Calculated properties

Task: estimate the r²SCAN result for a (10-2) slab of monoclinic ordered NiSn0.75Si0.25 (P2_1/m, #11) (no spin).
Answer: work function 4.6 eV

Task: estimate the the study of adsorption in HSE06+D4 (starting from r2SCAN's structures) result for a (10-11) slab of rhombohedral Mg3Pt4Ga (R3, #146).
Answer: ΔE_ads(CO) at the HSE06-D4 level -1.80 eV

Task: estimate the r²SCAN result for tetragonal Tl2CoF4 (I4/mmm, #139).
Answer: E_f -2.1 eV atom⁻¹

Q: What does r²SCAN give for CdInPS (I212121)?
A: The magnetic moment is 0.0 μB per atom.

Q: What does r2SCAN+rVV10 give for sulvanite-type Cu3VTe4?
A: The static εr is 11.

Q: What does PBEsol give for a (001) slab of tetragonal PbSe2 (I4/mcm, #140)?
A: The surface energy is 0.3 J/m².

Q: What does HSE06 give for monoclinic Tl2Te3 (C2/c, #15)?
A: The calculated energy gap is 0.9 eV.
Experiment gives it a band gap of 0.68 eV.

Q: What does r²SCAN give for orthorhombic Ir2GaB (Cmcm, #63)?
A: The crystal density is 15.59 g/cm^3, the ΔE vs. competing phases is 37 meV/atom, the atomisation energy per atom is 6.15 eV atom⁻¹ and the D(EF) is 0.27 per eV per atom.

Q: What does RPBE give for a (131) slab of orthorhombic NdRhGe2 (Cmcm, #63)?
A: The O adsorption energy (RPBE) is -0.79 eV, the N adsorption energy (RPBE) is -0.16 eV and the DFT-RPBE ΔΔE_ads(N − O) is 0.636 eV.

Task: estimate the r²SCAN result for BaRh6B4 (P6/mmm).
Answer: magnetic moment 0.0 μB per atom

Task: estimate the r2SCAN+U result for monoclinic Mg2MnNb2O8 (C2/c, #15).
Answer: magnetic moment 0.0 μB per atom

Q: What does r²SCAN give for trigonal Ti6N (P-31m, #162)?
A: The mean energy for a set of vacant lattice sites is 2.78 eV.

Q: What does optB86b-vdW give for AgBiSCl2 (Cmcm)?
A: The volume is 24 Å³ per atom.
Experiment gives it a volume of 24.02 Å³/atom (diffraction).

Task: estimate the r2SCAN+rVV10 result for a neutral Cd vacancy in HgCd2Te2S (Cmc21) (Cd-rich).
Answer: ΔEf 2.6 eV

Q: What does r2SCAN, from the Fermi surface give for monoclinic Ni3RhSi4 (Pm, #6)?
A: The average unscreened plasma frequency is 4.24 eV.

Q: What does the study of a defect in DD-RSH-CAM (with r2SCAN's lattice and size correction) give for a W dopant on a Pa site in monoclinic Li3PaS4 (P2/c, #13)?
A: The donor ionisation energy EC − ED calculated with DD-RSH-CAM is 1.86 eV, the EA − E_VBM of the defect (DD-RSH-CAM) is 2.09 eV and the depth of the deepest CTL from the closest band edge (DD-RSH-CAM functional) is 1.71 eV.

Task: estimate the r²SCAN result for TaGe2 (P6222).
Answer: E_f -0.2 eV atom⁻¹

Task: estimate the r²SCAN result for cubic La3Ni4Ga4 (I-43m, #217).
Answer: crystal density 7.41 g/cm^3, ΔE vs. competing phases 23 meV/atom, atomisation energy per atom 4.37 eV atom⁻¹ and D(EF) 0.57 per eV per atom

Q: What does GW (G0W0 from r2SCAN) give for rhombohedral MgAlON (R3m, #160) (start: r²SCAN)?
A: The calculated energy gap is 5.5 eV.

Task: estimate the r²SCAN result for orthorhombic In24V7SbO56 (Fmm2, #42).
Answer: E_f -2.0 eV atom⁻¹

Q: What does HSEsol give for tetragonal TlCu11Nb4Te16 (I-42m, #121)?
A: The calculated energy gap is 1.1 eV.

Task: estimate the r2SCAN+U result for ZnCo15(CO3)16 (R-3).
Answer: modulus of elasticity in shear 61 GPa and tensile modulus 159 GPa

Task: estimate the r²SCAN result for rhombohedral Y2(CN2)3 (R-3c, #167).
Answer: E_f -0.9 eV atom⁻¹

Q: What does r²SCAN give for tetragonal VZn2Al (P4/mmm, #123) (no spin)?
A: The E_f is -0.2 eV atom⁻¹.